Calculated properties

formula  symmetry  theory  remark  result  expt.
NiO  Fm-3m  r2SCAN+D3  D3 may have made this false  aggregate shear modulus 102 GPa; E (polycrystalline average) 268 GPa; ν_iso 0.309; stiffness matrix element C11 424 GPa; stiffness matrix element C12 140 GPa; stiffness matrix element C13 140 GPa  shear modulus = 90.8 GPa (at 298 K, from the elastic constants), Young's modulus = 220 GPa (298 K, fully dense), Poisson's ratio = 0.28 (single crystal, 298 K), C11 = 271 GPa (298 K, ultrasonic), C12 = 125 GPa (298 K, ultrasonic)
RbTi2(PO4)3  R-3c  revPBE+D3  -  aggregate shear modulus 56.0 GPa; E (polycrystalline average) 144 GPa; ν_iso 0.285; stiffness matrix element C11 155 GPa; stiffness matrix element C12 61.1 GPa; stiffness matrix element C13 97.9 GPa  -
rhombohedral LaAlO3  R-3c  PBE+D3  -  aggregate shear modulus 94.2 GPa; E (polycrystalline average) 242 GPa; ν_iso 0.286; stiffness matrix element C11 322 GPa; stiffness matrix element C12 141 GPa; stiffness matrix element C13 98.7 GPa  C11 = 337 GPa (Brillouin scattering and ultrasound), C12 = 151 GPa (Brillouin scattering and ultrasound), C13 = 93 GPa (Brillouin scattering and ultrasound)
orthorhombic PbCsBr3  Pnma  r2SCANh  -  aggregate shear modulus 7.05 GPa; E (polycrystalline average) 18.8 GPa; ν_iso 0.333; stiffness matrix element C11 29.2 GPa; stiffness matrix element C12 11.9 GPa; stiffness matrix element C13 17.5 GPa  Young's modulus = 15.8 GPa
rock-salt BaSe  -  r2SCANh  -  aggregate shear modulus 23.2 GPa; E (polycrystalline average) 58.1 GPa; ν_iso 0.252; stiffness matrix element C11 88.9 GPa; stiffness matrix element C12 14.2 GPa; stiffness matrix element C13 14.2 GPa  -
A15 V3Si  Pm-3n  LAK  -  aggregate shear modulus 88.7 GPa; E (polycrystalline average) 231 GPa; ν_iso 0.301; stiffness matrix element C11 327 GPa; stiffness matrix element C12 127 GPa; stiffness matrix element C13 127 GPa  Young's modulus = 213 GPa (ultrasonic), Poisson's ratio = 0.298, C11 = 233.6 GPa (A15, single crystal, 77 K), C12 = 120.9 GPa (A15, single crystal, 298 K)
CrNaSi2O6  C2/c  BLYP  -  aggregate shear modulus 70.6 GPa; E (polycrystalline average) 176 GPa; ν_iso 0.246; stiffness matrix element C11 194 GPa; stiffness matrix element C12 80.0 GPa; stiffness matrix element C13 51.5 GPa  -
orthorhombic KCN  Pmmn  B3LYP  -  aggregate shear modulus 5.36 GPa; E (polycrystalline average) 14.4 GPa; ν_iso 0.343  -